{"compound": "rhombohedral InGaAsCl", "space_group": "#160", "method": "rev-vdW-DF2", "formation energy per atom [eV/atom]": -0.39}
{"compound": "monoclinic SnGe13", "space_group": "#8", "method": "LDA", "formation energy per atom [eV/atom]": 0.02}
{"compound": "monoclinic ordered Ta0.5Nb0.5Al3", "space_group": "#12", "method": "rSCAN", "remark": "doubtful: it includes the strain energy of another functional's geometry", "formation energy per atom [eV/atom]": -0.44}
{"compound": "orthorhombic Ca4Fe6O13", "space_group": "#42", "method": "PBE+U", "formation energy per atom [eV/atom]": -2.23}
{"compound": "tetragonal Y2Sc4AlN7", "space_group": "#107", "method": "PET-OMAD-S+D3(BJ) (machine-learned potential)", "formation energy per atom [eV/atom]": -1.92}
{"compound": "monoclinic Sr2SeSO6", "space_group": "#6", "method": "r2SCAN", "remark": "doubtful: it includes the strain energy of another functional's geometry", "formation energy per atom [eV/atom]": -2.24}
{"compound": "trigonal PtPdSn2", "space_group": "#164", "method": "PET-OMat-S (machine-learned potential)", "formation energy per atom [eV/atom]": -0.56}
{"compound": "trigonal ordered TiSe1.5Te0.5", "space_group": "#156", "method": "PBE+rVV10L", "formation energy per atom [eV/atom]": -0.90}
{"compound": "orthorhombic KBaI3", "space_group": "#62", "method": "r2SCAN", "formation energy per atom [eV/atom]": -2.04}
{"compound": "rhombohedral AlInGa2O6", "space_group": "#146", "method": "r2SCAN", "remark": "doubtful: it includes the strain energy of another functional's geometry", "formation energy per atom [eV/atom]": -2.27}
{"compound": "WTiSi2", "space_group": "Pmc21", "method": "SevenNet-0 (machine-learned potential)", "formation energy per atom [eV/atom]": -0.55}
{"compound": "tetragonal CaCu2Ge2", "space_group": "#139", "method": "PET-OMat-S (machine-learned potential)", "formation energy per atom [eV/atom]": -0.37}
{"compound": "orthorhombic Ta2O5", "space_group": "#55", "method": "r2SCAN", "formation energy per atom [eV/atom]": -3.00, "experimental value": "Ta2O5 (phase not stated): formation enthalpy -488.8 kcal/mol (298 K, combustion calorimetry)"}
{"compound": "ZrAl2", "space_group": "Fd-3m", "method": "PET-OMat-S (machine-learned potential)", "formation energy per atom [eV/atom]": -0.53, "experimental value": "ZrAl2 (C14 Laves, MgZn2 type (hP12), P63/mmc): formation enthalpy -168.9 kJ/mol, or -0.5835 eV/atom (298 K, solution calorimetry in liquid Al)"}
{"compound": "trigonal AlBP2", "space_group": "#156", "method": "PET-OMAD-S (machine-learned potential)", "formation energy per atom [eV/atom]": -0.21}
{"compound": "hexagonal Li2PbSi", "space_group": "#194", "method": "PBE", "remark": "doubtful: it includes the strain energy of another functional's geometry", "formation energy per atom [eV/atom]": 0.10}